Calculated properties

[HSE] In3VSe4 (I-43m): theoretical smallest valence-to-conduction band gap at the same k-point = 2.025 eV
[DD-RSH-CAM] NaRbK2OI2 (No. 107): theoretical smallest valence-to-conduction band gap at the same k-point = 4.357 eV
[M11-L] Na2SiSeO6 (No. 146), at the lattice parameters of Na2SiTeO6: theoretical smallest valence-to-conduction band gap at the same k-point = 3.010 eV
[GGA-PBEsol] CaMg5As4 (No. 164), under biaxial strain of -4.5% in the (10-10) plane: theoretical smallest valence-to-conduction band gap at the same k-point = 1.192 eV
[HSE] BaCaTe2 (No. 123), at the lattice parameters of SrCaTe2: theoretical smallest valence-to-conduction band gap at the same k-point = 2.056 eV
[DD-RSH-CAM] SO2 (No. 15): theoretical smallest valence-to-conduction band gap at the same k-point = 4.614 eV
[LDA] Tl2SnPbTe3 (No. 8): theoretical smallest valence-to-conduction band gap at the same k-point = 0.543 eV
[DD-PBE0] TiSiO4 (No. 30): theoretical smallest valence-to-conduction band gap at the same k-point = 4.630 eV
[HSE06+D3] H (No. 205), pressure: 2 GPa: theoretical smallest valence-to-conduction band gap at the same k-point = 11.36 eV; vs expt.: H2 (P63/mmc) at ambient pressure: band gap = 14.5 eV (vacuum-ultraviolet absorption)
[HSE] GeS2 (I-42d), +2.4% uniaxial strain along [110], other dimensions held: theoretical smallest valence-to-conduction band gap at the same k-point = 3.954 eV, energy relative to the unstrained structure = 1.408 meV per atom, tension-positive uniaxial stress = 0.749 GPa
[r²SCAN] Ba2BiSbO6 (R-3), +2% biaxial strain in the (0001) plane: theoretical smallest valence-to-conduction band gap at the same k-point = 3.199 eV
[TPSSh] Li2ScBiTe4 (No. 10): theoretical smallest valence-to-conduction band gap at the same k-point = 2.014 eV
[rev-vdW-DF2] Ga3Al2P3Sb2 (No. 44): theoretical smallest valence-to-conduction band gap at the same k-point = 0.430 eV
[GGA-PBEsol] Ga3B2As5 (No. 119) (remark: doubtful: the gap is so narrow that the bands may be crossed or inverted): theoretical smallest valence-to-conduction band gap at the same k-point = 0.098 eV
[HSE] Tl2SiCl6 (No. 225): theoretical smallest valence-to-conduction band gap at the same k-point = 4.691 eV
[CAM-B3LYP] hexagonal InGaO3: theoretical smallest valence-to-conduction band gap at the same k-point = 6.636 eV; vs expt.: InGaO3 (β-Ga2O3 type, C2/m): band gap = 3.3 eV (approximate)
[HSE] InAl4P4Sb (No. 160): theoretical smallest valence-to-conduction band gap at the same k-point = 1.416 eV
[PBEsol+D3(BJ)] MgAs2 (I4122): theoretical smallest valence-to-conduction band gap at the same k-point = 0.731 eV
[HSE] AlSb (No. 136), at the lattice parameters of GaSb: theoretical smallest valence-to-conduction band gap at the same k-point = 1.635 eV; vs expt.: AlSb (F-43m): smallest direct gap = 2.22 eV (single crystal, 300 K, p-type, electroreflectance)
[GW (G0W0@PBE)] rock-salt LiCl: theoretical smallest valence-to-conduction band gap at the same k-point = 9.291 eV; vs expt.: band gap = 9.4 eV (rock salt, mostly low-temperature values)
[HLE17] Mg2Be3STe4 (No. 160): theoretical smallest valence-to-conduction band gap at the same k-point = 2.075 eV
[HSE] Sr2MgPbS4 (No. 10): theoretical smallest valence-to-conduction band gap at the same k-point = 3.023 eV
[M06-HF] CdHgS2 (No. 115), pressure: 2 GPa: theoretical smallest valence-to-conduction band gap at the same k-point = 5.834 eV
[HSE] KTl2TaO4 (Cm), -0.5% biaxial strain in the (001) plane: theoretical smallest valence-to-conduction band gap at the same k-point = 4.093 eV
[sX-LDA] LiZrPdAl (F-43m): theoretical smallest valence-to-conduction band gap at the same k-point = 0.721 eV
[r²SCAN] In4GaAl3P8 (No. 119): theoretical smallest valence-to-conduction band gap at the same k-point = 1.713 eV
[HISS+SOC] Sc4GaAs5 (No. 44): theoretical smallest valence-to-conduction band gap at the same k-point = 2.273 eV, harmonic mean of the directional hole effective masses = 1.053 m_0
[DD-PBE0+SOC] Be2CdZn3Te6 (P3m1): theoretical smallest valence-to-conduction band gap at the same k-point = 1.824 eV
[r²SCAN] Al5PAs3Sb (No. 160): theoretical smallest valence-to-conduction band gap at the same k-point = 1.235 eV
[HSE] BeCd2Zn2Se5 (No. 44): theoretical smallest valence-to-conduction band gap at the same k-point = 2.122 eV
[HSE] NaBC (P63/mmc), +1.5% biaxial strain in the (0001) plane: theoretical smallest valence-to-conduction band gap at the same k-point = 1.993 eV
[evGW@r2SCAN] KAg3ZrSe4 (P-43m): theoretical smallest valence-to-conduction band gap at the same k-point = 3.107 eV